Computed values

Q: What does DFT (r2SCAN) give for the (100) facet of Y-Au-Ga compound YAu3Ga2 in #12 (22.9 Å slab)?
A: The nearest-neighbor distance averaged over all atoms is 2.655 Å, the z_max − z_min of the slab's atomic positions is 22.06 Å and the shortest interatomic contact is 2.523 Å.

Task: estimate the N12 result for a neutral V-on-Nb antisite in VTa3NbC5 in R3m (40-atom cell).
Answer: DOS near EF (about ±0.4 eV) 0.404 states/eV per atom

Q: What does r²SCAN+D4 give for cadmium replacing copper in copper(III) fluoride (CuF3) in #182 (1/6 substitution)?
A: The net spin magnetic moment per cell is 1 μ_B and the largest local magnetic moment (spin contribution) is 1.129 μ_B.

Q: What does r²SCAN+D3(BJ)-ATM give for a neutral As vacancy in Pd4Cu3As in I4/mmm (32-atom cell, from the pure elements)?
A: The defect formation energy is 1.40 eV.

Q: What does Stillinger-Weber (force field) give for Hg3STe2 in Cmc21?
A: The lowest zone-center optical phonon frequency (negative if imaginary) is 41.73 cm^-1.

Task: estimate the DFT (PBEsol) result for the (11-20) facet of Ba-Pd-Zn-Al compound BaPdZnAl in #160 (8.7 Å slab).
Answer: electron work function 2.90 eV

Task: estimate the DFT (r2SCAN) result for Se substituting for Br in RbZn2BO3Br2 in R32 (1 in 8).
Answer: net spin magnetic moment per cell 1 μ_B and largest local magnetic moment (spin contribution) 0.526 μ_B

Task: estimate the DFT (r2SCAN) result for a neutral hydrogen monovacancy (site 2 of 2) in strontium nickel hydride (Sr2NiH5) in #107 (calculated in a cell of 32 atoms).
Answer: mean outward relaxation of the nearest neighbours around the defect 0.108 Å and largest displacement of a host atom 0.193 Å

Task: estimate the r²SCAN+D3(BJ) result for yttrium scandium aluminum nitride (YScAlN3) in #8 (remark: doubtful: it includes the strain energy of another functional's geometry).
Answer: formation energy -1.72 eV atom⁻¹

Task: estimate the DFT (r2SCAN) result for the Ti-Ta compound TiTa5 in #11.
Answer: DOS near EF (about ±0.4 eV) 1.365 states/eV per atom

Task: estimate the DFT (r2SCAN) result for titanium nickel germanide (TiNiGe2) in #129.
Answer: volume per atom 14.5 Å3/atom

Task: estimate the DFT (LDA) result for Bi substituting for Mg in Mg2Sc3MnS8 in R-3m (1 in 4) (remark: doubtful: it includes the strain energy of another functional's geometry).
Answer: substitutional energy 3.05 eV

Q: What does DFT (LDA) give for tungsten replacing molybdenum (next to 4 Mo and 12 Ru) in Ti-Mo-Ru compound Ti3Mo3Ru7 in #160 (1/12 substitution) (remark: doubtful: it includes the strain energy of another functional's geometry)?
A: The substitutional energy is 0.15 eV.

Task: estimate the PET-OMAD-S (machine-learned potential) result for strontium platinum tin arsenide (SrPt2SnAs) in #11 (remark: without LO-TO splitting).
Answer: highest phonon wavenumber at q = 0 (without LO–TO splitting) 214 cm^-1

Q: What does PBEsol+DMFT give for zirconium nickel antimonide (Zr5NiSb3) in #193?
A: The largest persistent d-electron local moment in the paramagnet is 0.084 μ_B and the largest instantaneous d-electron local moment is 1.065 μ_B.

Q: What does DFT (PBEsol) give for hafnium manganese antimonide (Hf5MnSb2) in #140?
A: The volume per atom is 20.1 Å3/atom.

Q: What does DFT (PBEsol) give for lithium iron cobalt oxide (Li4Fe3CoO8) in #12?
A: The DOS near EF (about ±0.4 eV) is 0.392 states/eV per atom, the spin polarisation in the vicinity of the Fermi level is -55.68 % and the largest local magnetic moment (spin contribution) is 3.451 μ_B.

Q: What does DFT (r2SCAN) give for a neutral copper monovacancy (4-fold site) in Ca-Cu-Zn compound Ca3Cu3Zn8 in #12 (calculated in a cell of 28 atoms)?
A: The mean outward relaxation of the nearest neighbours around the defect is -0.097 Å and the largest displacement of a host atom is 0.264 Å.

As measured, Lu2O3 (I213) has a volume of 13.94 Å³/atom (diffraction).
Task: estimate the r²SCAN+D3(BJ) result for lutetia (Lu2O3) in #167.
Answer: volume per atom 13.5 Å3/atom

Task: estimate the PET-OMAD-S (machine-learned potential) result for molybdenum replacing iridium in Nb-Ir compound NbIr3 in #221 (1/24 substitution).
Answer: substitutional energy 0.99 eV

Task: estimate the DFT (PBEsol) result for Si substituting for Ge (site 1 of 2) in La8Ge5Sn in I-4 (1 in 10).
Answer: DOS near EF (about ±0.4 eV) 0.627 states/eV per atom

Q: What does hybrid DFT (HSE06) give for the Ta-Cu-Pt-Pd compound Ta2CuPtPd12 in #139?
A: The volume per atom is 14.9 Å3/atom.

Task: estimate the M05-2X result for the neutral sulfur self-interstitial in BaZnS2O8 in #147 (calculated in a cell of 36 atoms).
Answer: theoretical largest spacing between adjacent energy levels near the Fermi level 8.154 eV and theoretical HOMO-LUMO gap 8.154 eV

Q: What does MS-B86bl give for the (010) facet of Ir-Pt compound Ir5Pt in #65 (11.6 Å slab) (remark: doubtful: it includes the strain energy of another functional's geometry)?
A: The surface energy γ is 3.44 J m⁻².